Simulation summary

CdZn3S4 (space group P3m1), -1.2% uniaxial strain along [1-100] by PBEsol -> harmonic mean of the directional hole effective masses 0.472 m₀, strain energy 0.721 meV per atom, uniaxial tensile stress (negative in compression) -0.935 GPa
Mo2SSe3 (space group P3m1, #156), -1.5% (0001) biaxial strain by PBE+D3(BJ) -> strain perpendicular to the (0001) plane 0.599 %
Ba2ZrTiO6 (space group Fm-3m, #225), +3% uniaxial deformation along [001] by HSE06 -> calculated band gap 3.8 eV; vs lab value: unstrained Ba2ZrTiO6 (alloy, Pm-3m): band gap 3.3 eV (diffuse reflectance)
HfTaO4 (space group P21/c, #14) by MACE-MPA-0 (machine-learned potential) -> shear modulus (VRH average) 62.72 GPa, Young's modulus (Voigt–Reuss–Hill average) 171.6 GPa, energy relative to the R-3m phase -88.25 meV per atom, Poisson's ratio (Voigt–Reuss–Hill average) 0.368, longitudinal sound velocity v_l (polycrystalline) 5.618 km/s, transverse sound velocity v_t of the polycrystalline aggregate 2.570 km/s
lithium fluoride (space group Pm-3m, #221), P = 6 GPa by GW (G0W0@PBE) -> calculated band gap 12.5 eV; vs lab value: LiF (Fm-3m) at ambient pressure: band gap 13.6 eV (direct, at zone centre)
LaScSi2O7 (space group C2) by PBE (remark: doubtful) -> harmonic mean of the directional hole effective masses 2.073 m₀
IrAgCuIn (space group Pmmm, #47) by PBEsol -> formation energy per atom 0.0 eV atom⁻¹
Ba3SrTe4 (space group Pm-3m) by r²SCAN -> lowest q = 0 optical phonon frequency ν_opt (minus sign if imaginary) 44.49 1/cm
SnGe3SSe3 (space group Pm, #6), -1.5% uniaxial deformation along [001] by rev-vdW-DF2 -> harmonic mean of the directional hole effective masses 0.320 m₀, strain energy 0.960 meV per atom, uniaxial tensile stress (negative in compression) -0.821 GPa
antifluorite dicalcium germanide by PBEsol -> crystal density 2.815 g/cm3, mean distance to the closest neighbouring atom 3.082 Å, unit cell dimension a 7.117 Å, mean bond length between the Ca site and its 4 nearest neighbours 3.082 Å
TiAlN2 (space group P4/mmm, #123) by PET-OMat-S (machine-learned potential) -> cell volume per atom 9 A^3/atom
InGaN2 (space group P3m1, #156) by SevenNet-l3i5 (machine-learned potential) -> bulk modulus K 141 GPa